* monoclinic ScZr5C3 (Cm): r²SCAN N(E) within ~0.4 eV of EF 0.495 states/eV per atom, maximum zone-centre vibrational frequency of the computational cell 572.5 1/cm, mixing enthalpy with respect to R-3m Sc2C and R-3m Zr2C -7.379 meV per atom
* tetragonal Al6P5As (P-4m2): GFN1-xTB (tight binding) (remark: without LO-TO splitting) highest Γ-point phonon frequency 426 1/cm
* monoclinic VNbB8 (C2/m), at 6 GPa: r²SCAN (remark: without LO-TO splitting) highest Γ-point phonon frequency 910 1/cm
* tetragonal NbAlMg2O6 (I4/m): HSE (remark: doubtful) orientationally averaged effective hole mass (harmonic average) 0.970 mₑ
* orthorhombic AlBAsSb (Pmm2), -0.5% biaxial strain in the (001) plane: r²SCAN N(E) within ~0.2 eV of EF 0.038 states/eV per atom, elastic strain energy 0.512 meV per atom, average in-plane stress (tensile positive) -0.765 GPa
* monoclinic NbTaHf2S4Se4 (C2/m): HISS theoretical VBM–CBM gap 0.00 eV
* tetragonal Zn2Cd3SeTe4 (I-4m2): GGA-PBEsol E_form -0.41 eV atom⁻¹
* trigonal InGeCrF6 (P3), +0.75% uniaxial strain along [11-20]: r2SCAN+rVV10 (remark: without LO-TO splitting) highest Γ-point phonon frequency 574 1/cm
* CaZrO3 (R3c): SevenNet-0+D3(BJ) (machine-learned potential) bulk modulus K 146 GPa; vs measured: CaZrO3 (Pnma): bulk modulus 154 GPa
* tetragonal GaHg2CuS4 (I-4): MS2 (remark: doubtful: the gap is so narrow that the bands may be crossed or inverted) theoretical VBM–CBM gap 0.07 eV
* 3R-MoSe2 (R3m), +1.5% uniaxial strain along [11-20], other dimensions held: GFN1-xTB (tight binding) theoretical VBM–CBM gap 0.92 eV; vs measured: MoSe2 (R3m): optical gap 1.54 eV (nanostructure, 1 layer, photoluminescence)
* Ba3SrTe2Br4 (Pm): GLLB-SC (remark: doubtful) effective mass of electrons 0.65 mₑ
* monoclinic InNa5O4 (P2/m): r2SCAN+rVV10 (remark: doubtful) orientationally averaged effective hole mass (harmonic average) 3.529 mₑ
* tetragonal ScSr2O3Cl (P4/nmm), -3% uniaxial strain along [110]: r²SCAN elastic strain energy 8.206 meV per atom, applied uniaxial stress (σ > 0 for tension) -5.262 GPa
* tetragonal InAuMg2 (P4/mmm): r²SCAN ρ 7.633 g/cc, mean nearest-neighbor separation 2.968 Å, cell length a 4.499 Å, c lattice constant 3.874 Å, average In-site bond length (8 nearest neighbors) 2.968 Å
* BaCaBiTaO6 (R3): r2SCAN+D3(BJ) (remark: doubtful) orientationally averaged effective hole mass (harmonic average) 0.962 mₑ